r2SCAN meta-GGA gives the (131) surface of TbNiSi2 (space group Cmcm) (no spin) a specific surface energy of 1.46 J/m².

r2SCAN meta-GGA predicts that Be2Ge3O8 (space group C2/m, No. 12) has a mass per unit volume of 5.27 g/cc, an energy relative to competing phases of 29 meV atom⁻¹ and an E_coh of 5.38 eV atom⁻¹.

r2SCAN meta-GGA predicts that the (201) surface of Co5B16 (space group Pmma) (no spin) has a specific surface energy of 2.43 J/m².

r2SCAN+U+rVV10 gives ZrMoO2F6 (space group Amm2, No. 38) a cell volume per atom of 12.6 Å³/atom.

r2SCAN meta-GGA predicts that Na5B6C6 (space group P-31m, No. 162) (spin-orbit: if heavy) has an ω_log (r2SCAN, with any SOC correction) of 57.4 meV, an intrinsic London penetration depth from r²SCAN, with any correction for spin-orbit coupling of 84 nm, a clean-limit coherence length (r2SCAN, with any SOC correction) of 6 nm, a spread of the SC gap Δ(k) over the FS (r2SCAN, incl. any SOC correction) of 147 % and a product λ⟨ω²⟩ of EPC constant and mean square phonon frequency in r2SCAN, with any SOC correction of 5188 meV².

HSE06 hybrid DFT predicts that GeSe (space group P2_1/m, No. 11) has a theoretical electronic band gap of 0.51 eV. Experimentally, GeSe (Pnma) has a band gap of 1.0 eV (single crystal, optical absorption).

r2SCAN, Reuss's bound at 300 K predicts that GaAsO4 (space group P2_1/c, No. 14) has a BR (300 K, r2SCAN) of 200.6 GPa.

Boltzmann equation in r2SCAN predicts that ZnSb2 (space group P41212) (temperature: 300) has a lattice thermal conductivity (κxx + κyy + κzz)/3 at 300 K (r2SCAN, BTE) of 6.41 W/m-K, a 300 K lattice thermal conductivity (LTC) in the lowest-κ direction from r2SCAN Boltzmann transport calculations of 5.09 W/m-K, a κph anisotropy ratio (max/min, 300 K, r2SCAN-BTE) of 1.39, a mean relative spectral width of the phonon modes at 300 K from Boltzmann transport theory at the r²SCAN level of 0.78 % and a proportion of κL due to wave-like phonon tunnelling at 300 K (Boltzmann equation, r2SCAN) of 1.53 %.

r2SCAN meta-GGA predicts that Pt13Ag3 (space group P-6m2, No. 187) has an enthalpy of formation of 0.03 eV atom⁻¹.

G0W0@r2SCAN gives AgMg2AlS4 (space group I-42m) a theoretical minimum direct G0W0 band gap without excitonic effects of 4.33 eV.

HSE06 hybrid DFT gives LiMgAlO3 (space group Imm2, No. 44) a theoretical electronic band gap of 7.04 eV.

Boltzmann equation in r2SCAN gives CrRh3O6 (space group R-3, No. 148) a proportion of κL due to wave-like phonon tunnelling at 300 K (Boltzmann equation, r2SCAN) of 1.00 % and a mean relative spectral width of the phonon modes at 300 K from Boltzmann transport theory at the r²SCAN level of 0.50 %.

r2SCAN+rVV10 predicts that Sc4Te4Se (space group C2/m, No. 12) has a cell volume per atom of 26.1 Å³/atom.

r2SCAN meta-GGA gives Li2O (space group Fm-3m, No. 225) a shear modulus G of 76 GPa and a modulus of elasticity of 177 GPa. Experimentally, Li2O (Fm-3m) has a Young's modulus of 140 GPa (ceramic).

r2SCAN+rVV10 gives ordered Cs0.5Li0.5BeI2Cl (space group P1, No. 1) a cell volume per atom of 31.8 Å³/atom.

r2SCAN+rVV10 gives Zn4As8O7 (space group P3, No. 143) a shear modulus G of 15 GPa and a modulus of elasticity of 38 GPa.

r2SCAN meta-GGA predicts that pyrope garnet Mg3Al2Si3O12 has a shear modulus G of 94 GPa and a modulus of elasticity of 239 GPa. Experiment gives it a shear modulus of 90 GPa (garnet, 298 K).

HSE06 hybrid DFT predicts that orthorhombic LaScO3 (space group Pnma, No. 62) has a theoretical electronic band gap of 5.85 eV. As measured, it has a band gap of 6.0 eV (onset of optical conductivity).

r2SCAN meta-GGA gives the (10-17) surface of IrAlSi6 (space group R-3m) a specific surface energy of 1.41 J/m².

r2SCAN meta-GGA predicts that K6CdTl6Pb6 (space group R-3, No. 148) has a mass per unit volume of 6.78 g/cc and an E_coh of 2.10 eV atom⁻¹.

PBEsol+DMFT at 600 K with no U on the anions, paramagnetic, at long wavelengths predicts that FeRh2O4 (space group I4_1/amd, No. 141) (double counting: following, bands: pbesol, kelvin: 600, wavelength: 633) has a long-wavelength index of refraction from dynamical mean-field theory of 3.01.

r2SCAN meta-GGA gives Ga2O3 (space group Cmc2_1, No. 36) a static k value of 7.1. As measured, Ga2O3 (C2/m) has a static permittivity of 10 (approximate).

r2SCAN meta-GGA predicts that LiMgGa (space group Pnma, No. 62) has a magnetic moment per atom of 0.00 μB/atom.

r2SCAN meta-GGA predicts that BeSiN2 (space group Pmc21) has a phonon thermal conductivity κph in the direction where it is highest, from the Boltzmann equation with r2SCAN at 300 K of 275.09 W/m-K.